First-principles data

## Co14Ni in P4_2/mnm, tetragonal, non-spin-polarized
r2SCAN results
E_form: 0.66 eV/atom

## PtGe64 in R-3m, rhombohedral
PBEsol results
E_form: 0.02 eV/atom

## Ba2H2S in P-3m1, trigonal
r²SCAN+rVV10 results
E_form: -1.34 eV/atom

## norsethite barium magnesium carbonate in R-3c, rhombohedral
HSE06 results
E_form: -2.24 eV/atom
measured: formation enthalpy -2351 kJ/mol, or -2.437 eV/atom (298.15 K, temperature dependence of the solubility product)

## barium tetragermanate in P321, trigonal
r2SCAN results
E_form: -2.10 eV/atom

## Ti2Ge in I4/mcm
r2SCAN results
E_form: -0.61 eV/atom

## ordered BeSiAs1.5P0.5 in C2, monoclinic
HSE06 results
E_form: -0.33 eV/atom

## HfTaN3 in Pnma, orthorhombic
r2SCAN results
E_form: -1.47 eV/atom